Crystal  Symmetry  Case  Functional  Remark  Result  experiment
Ca6ZrSe8  Fm-3m  -1.5% biaxial strain in the (001) plane  DFT-PBEsol  -  energy relative to the unstrained cell 4.408 meV/atom; mean in-plane stress, positive in tension -1.854 GPa  -
BaSrTe2  P4/mmm  -  AFQMC  -  cohesive energy 4.108 eV/atom  -
Zn$_2$SnGe$_2$O$_8$  C2/m  -  DFT (LDA)  -  computed band gap 1.82 eV  -
InSbTe$_4$  C2/m  -  DFT-PBEsol  -  computed band gap 0.00 eV  -
Sc$_2$GeSb$_2$Te$_7$  P$\bar{3}$m1  -  r2SCAN+rVV10  -  hole mass (harmonic mean over directions) 0.517 m_e  -
ordered Hf$_{0.5}$Ti$_{0.5}$N  Pmma  -  PET-OMAD-S (machine-learned potential)  -  volume 10.4 Å³ per atom  -
Ca$_2$ZnNi$_2$  Immm  -  DFT (LDA)  without LO-TO splitting  highest zone-center phonon frequency 232 cm⁻¹  -
GeO$_2$  C2/c  -  DFT-PBEsol  -  mean electronic relative permittivity 3.300; long-wavelength refractive index (mean over directions) 1.817  GeO2 (P42/mnm): electronic permittivity = 4.1 (in the basal plane); GeO2 (phase not stated): refractive index = 2.016 (at 589 nm, 6-coordinate polymorph)
AgCo$_4$Sn  F$\bar{4}$3m  -  DFT (LDA)  -  computed band gap 0.00 eV  -
KNaMgSiS$_4$  I222  -  TASK  -  mean electron effective mass 0.68 electron masses  -
Mg$_3$Ru$_2$Ag  P4/mmm  -  SevenNet-l3i5 (machine-learned potential)  -  formation energy 0.02 eV per atom  -
Ti$_4$Mo$_3$Rh  Pmmm  -  MACE-MPA-0 (machine-learned potential)  -  volume 15.6 Å³ per atom  -
Ba$_2$Bi$_2$O$_2$S$_3$  C2/m  (100) plane strained biaxially by -2.25%, remaining dimensions unchanged  hybrid DFT (HSE06)  -  computed smallest direct gap 2.404 eV  -
YHOSe  P2$_1$/m  -  r2SCAN+D3(BJ)  -  mean electron effective mass 1.51 electron masses  -
Ga$_3$PAsSb  Imm2  -  PET-OMAD-S (machine-learned potential)  doubtful  mean lattice thermal conductivity at 300 K 17.64 W/(m K); mean lattice thermal conductivity at 300 K with a single isotope of each element 17.96 W/(m K)  -
TlIn$_3$H$_4$Se$_4$  P1  -  HSE06+D3(BJ)  -  formation energy -0.30 eV per atom  -
Hf$_3$MoGa$_2$  P2/m  -  hybrid DFT (HSE06)  -  density of states within about 0.4 eV of the Fermi level 0.234 states/eV per atom  -
ScPt$_2$Ga  I4/mmm  -  DFT (r2SCAN)  -  resistivity times mean free path, ρλ (in the basal plane) 56.68 10⁻¹⁶ Ω m²; resistivity times mean free path, ρλ (along c) 33.13 10⁻¹⁶ Ω m²  -
Au2HPS4  P1  -  DFT (r2SCAN)  -  static dielectric constant 5.5  -
SnGe$_8$Si$_3$  P3m1  -  GFN1-xTB (tight binding)  without LO-TO splitting  highest zone-center phonon frequency 365 cm⁻¹  -
BeCdSe$_2$  I$\bar{4}$2d  -  DFT (r2SCAN)  -  static dielectric constant 9.5  -
BaCd5  P6/mmm  -  r2SCAN+SOC  -  formation energy -0.28 eV per atom  -
Cs3Au3P2  R-3m  +2.25% uniaxial strain along [11-20]  DFT-PBEsol  -  lowest optical phonon at the zone centre (negative if imaginary) 31.40 cm⁻¹  -
Li$_3$N  Pm$\bar{3}$m  uniaxial [001] strain of +2%  BEEF-vdW  -  volume 14.7 Å³ per atom  unstrained Li3N (P6/mmm): volume = 11.36 Å³/atom (diffraction)
TaGe2  P6222  -  PET-OMAD-S (machine-learned potential)  without LO-TO splitting  highest zone-center phonon frequency 246 cm⁻¹  -
NiNb  P21/m  on the lattice of NiHf  DFT-PBEsol  -  lowest optical phonon at the zone centre (negative if imaginary) 109.7 cm⁻¹  -
Hf$_2$Zr$_2$CN$_3$  P$\bar{3}$m1  -  r2SCAN+rVV10  -  volume 12.0 Å³ per atom  -
YNiZn$_4$  P$\bar{6}$m2  -  HSE12s  -  density of states within about 0.2 eV of the Fermi level 0.388 states/eV per atom  -
LaCO  C2/m  -  DFT-PBEsol  -  lowest optical phonon at the zone centre (negative if imaginary) 89.86 cm⁻¹  -
K2MgSiS4  I-42m  -  DFT-PBEsol  without LO-TO splitting  highest zone-center phonon frequency 504 cm⁻¹  -
La$_3$Zn$_2$Ga  P4/mmm  -  rMS-RPBEl  -  density of states within about 0.2 eV of the Fermi level 1.072 states/eV per atom  -
MgAg$_2$SiS$_4$  I$\bar{4}$2m  -  SevenNet-l3i5 (machine-learned potential)  -  elastic constant C44 18.13 GPa; Poisson's ratio (Hill average) 0.379; longitudinal speed of sound in a polycrystal 4.564 km/s; transverse speed of sound in a polycrystal 2.017 km/s; elastic Debye temperature 241.2 K  -